Simulation summary

Formula; Symmetry; Case; experimental value; Functional; Remark; Result
tetragonal Sc₃Ni₂Ga; P4/mmm; -; -; optB86b-vdW; doubtful: it includes the strain energy of another functional's geometry; formation energy -0.6 eV per atom
Hg4S2SeTe; Pmm2; Cl substituting for Se, 1 in 4; -; r2SCAN+SOC; doubtful: it includes the strain energy of another functional's geometry; substitution energy -0.2 eV
rhombohedral CsRb₂Au₃As₂; R3̄m; Cs_{Rb} (q = 0), periodic cell with 32 atoms; -; DD-RSH-CAM; -; "computed widest gap near the Fermi level 2.125 eV; computed gap between filled and empty levels 2.125 eV"
tetragonal ordered Ta₀.₈Nb₀.₂Mo (1 1 0) surface; P4/mmm; 6.8 Å thin film; -; DFT (r2SCAN); doubtful; density of states within about 0.2 eV of the Fermi level 0.962 states/eV per atom
ilmenite CdSnO₃; -; Cu_{Cd}, 1 in every 8 substituted; -; DFT-PBEsol; -; substitution energy 2.3 eV
tetragonal ZnAl₂Se₄ (1 0 1) surface; I4̄2m; 9.7 Å thin film; bulk ZnAl2Se4 (I-4): band gap 3.52 eV (13 K, optical energy gap); DFT (LDA); -; computed smallest direct gap 1.953 eV
monoclinic Cs₂BaSn₂S₄; C2/m; -; -; r2SCAN+SOC; doubtful: it includes the strain energy of another functional's geometry; formation energy -1.3 eV per atom
PdBi2MnO6; R3; -; -; hybrid DFT (HSE06); not the ground state; "computed widest gap near the Fermi level 1.501 eV; computed gap between filled and empty levels 1.501 eV; largest spin moment on one atom 2.965 μB"
tetragonal LaRhAsO (1 0 0) surface; P4/nmm; 4.1 Å thin film; -; hybrid DFT (HSE06); -; computed band gap 0.0 eV
monoclinic Y₂Mo₂Ge₂C (1 0 0) surface; C2/m; 13.7 Å thin film; -; MS-B86bl; doubtful: it includes the strain energy of another functional's geometry; surface energy 2.3 J/m²
Zr3Se2; I4/mmm; (100) surface, 5.5 Å film; -; DFT (r2SCAN); -; "mean distance to the nearest neighbour 2.697 Å; distance between the film's outermost nuclei 3.908 Å; shortest distance between two atoms 2.643 Å"
TaVO5; P4/n; (100) surface, 10.2 Å film; -; hybrid DFT (HSE06); doubtful: the cell's symmetry or starting geometry may have kept it from a lower structure; computed smallest direct gap 3.123 eV
orthorhombic WGe₂ (1 0 0) surface; Pnma; 9.5 Å thin film; -; DFT (r2SCAN); -; "mean distance to the nearest neighbour 2.584 Å; distance between the film's outermost nuclei 8.501 Å; shortest distance between two atoms 2.552 Å"
trigonal MgGdAg; P31m; -; -; DFT-PBEsol; not the ground state; "lattice constant a 7.594 Å; lattice constant c 4.185 Å"
tetragonal MgRuGa; I4mm; -; -; DFT-PBEsol; -; bulk modulus 95 GPa
monoclinic Y₂CrMnO₆ (0 1 0) surface; P2₁/c; 5.6 Å thin film; -; DFT (r2SCAN); not the ground state; surface energy 1.4 J/m²
In3AlGa3P2As5; Cm; -; -; DFT-PBEsol; -; electron effective mass 0.04 electron masses
tetragonal Ta₄FeP; P4/mcc; -; -; DFT (r2SCAN); -; density of states within about 0.4 eV of the Fermi level 0.747 states/eV per atom
rhombohedral PtPdNi₂; R3̄m; -; -; MACE-MPA-0 (machine-learned potential); -; formation energy 0.1 eV per atom
orthorhombic Ca₂Ag₄Al₅; Fmmm; -; -; r2SCAN+rVV10; -; density of states within about 0.4 eV of the Fermi level 0.292 states/eV per atom
trigonal AgZn₇Ga₄; P3̄m1; -; -; r2SCAN+SOC; -; density of states within about 0.4 eV of the Fermi level 0.257 states/eV per atom
VFe₂Pt₂; -; (001) thin film, ~8 Å slab cut parallel to {110} of the tetragonal parent structure, with Ir occupying the outermost Pt sites; -; DFT-PBEsol; doubtful; "density of states within about 0.2 eV of the Fermi level 1.232 states/eV per atom; spin polarisation near the Fermi level -24.14 %; largest spin moment on one atom 2.695 μB"
La3CoAl3Sn2; P31m; neutral Sn-on-Al antisite, 27-atom cell; -; hybrid DFT (HSE06); -; "density of states within about 0.4 eV of the Fermi level 0.307 states/eV per atom; spin polarisation near the Fermi level 20.78 %; net spin moment of the cell 4.346 μB; largest spin moment on one atom 1.812 μB"
tetragonal CeCoSb₂ (1 0 0) surface; P4/nmm; 4.3 Å thin film; -; DFT (r2SCAN); doubtful: it includes the strain energy of another functional's geometry; surface energy 0.8 J/m²